DFT results

PET-OMat-S (machine-learned potential) run on PbZnS2 [P63mc] finished: volume = 27 Å³ per atom
PBEsol on HSE06 bands+SOC run on zinc blende AlAs, pressure: 4 GPa finished: electron mobility at 300 K (mean over directions) = 538.1 cm²/(V s), hole mobility at 300 K (mean over directions) = 201.6 cm²/(V s) [lab value: AlAs (F-43m): electron mobility = 280 cm²/(V s) (300 K, weak doping limit); AlAs (F-43m) at ambient pressure: hole mobility = 100 cm²/(V s) (approximate)]
MACE-MPA-0 (machine-learned potential) run on WTaGe2Si2 [P4/mmm] finished: bulk modulus = 177 GPa
DFT (PBEsol) run on AgCuO [No. 67] (remark: doubtful: the cell and its end members may not have kept one structure) finished: energy of mixing from Cu2O and Ag2O in the Pn-3m structure = -28.09 meV/atom
DFT (LDA) run on B2 BePd (remark: without LO-TO splitting) finished: highest zone-center phonon frequency = 387 cm⁻¹
DFT (r2SCAN) run on fcc Ir [Fm-3m] finished: density of states within about 0.2 eV of the Fermi level = 0.867 states/eV per atom, mean Fermi velocity = 8.310 10⁵ m/s, Drude plasma energy (mean over directions) = 10.77 eV, resistivity times mean free path, ρλ (mean over directions) = 3.748 10⁻¹⁶ Ω m² [lab value: Ir (Fm-3m): product of resistivity and mean free path = 3.8 10⁻¹⁶ Ω m² (film, 295 K, by Fuchs' model, Fuchs-Sondheimer fit of resistivity against thickness)]
DFT (PBEsol) run on Ge5Si [No. 156], +2.25% biaxial strain parallel to (11-20), zero out-of-plane strain finished: mean distance to the nearest neighbour = 2.464 Å, shortest distance from Ge to its first shell of neighbours = 2.448 Å, longest distance from Ge to its first shell of neighbours = 2.512 Å
revPBE+D3(BJ) run on GaInN2 [R3m] (remark: doubtful: the gap is so narrow that the bands may be inverted) finished: hole mass (harmonic mean over directions) = 0.092 m_e
HSE06@PBE run on scheelite-type BaMoO4, pressure: 6 GPa finished: calculated band gap = 5.8 eV [lab value: BaMoO4 (scheelite, I41/a) at ambient pressure: optical gap = 4.5 eV (powder, ball-milled 5 h at 500 rpm, crystallite size 24 nm, UV-Vis absorption)]
DFT (PBEsol) run on rock-salt NbC [Fm-3m] finished: bulk modulus = 322 GPa [lab value: bulk modulus = 300 GPa (ultrasonic)]
WC run on defect chalcopyrite Ga2HgTe4 finished: mean electron effective mass = 0.08 electron masses
PET-OMAD-S (machine-learned potential) run on C2HfSi [No. 156] finished: shear modulus (Hill average) = 53.84 GPa, Young's modulus (Hill average) = 145.8 GPa, elastic constant C11 = 272.6 GPa, elastic constant C12 = 106.5 GPa, elastic constant C13 = 124.5 GPa, elastic constant C33 = 244.4 GPa
DFT (PBE) run on zinc-blende ZnSe [F-43m], +2.4% biaxial strain in the (001) plane finished: volume = 24 Å³ per atom [lab value: unstrained ZnSe (F-43m): volume = 22.76 Å³/atom (diffraction)]
DFT (PBEsol) run on CuGaTi2 [No. 123], at the lattice parameters of Ti2CuAl finished: resistivity times mean free path, ρλ (along c) = 17.64 10⁻¹⁶ Ω m²
DFT (PBEsol) run on hexagonal Na3Sb [P63/mmc] finished: calculated band gap = 0.4 eV [lab value: band gap = 1.1 eV (α)]
DFT (LDA) run on rhombohedral BaTiO3 [R3m], +3% uniaxial strain along [0001] finished: volume = 13 Å³ per atom [lab value: unstrained BaTiO3 (R3m): volume = 12.85 Å³/atom (diffraction)]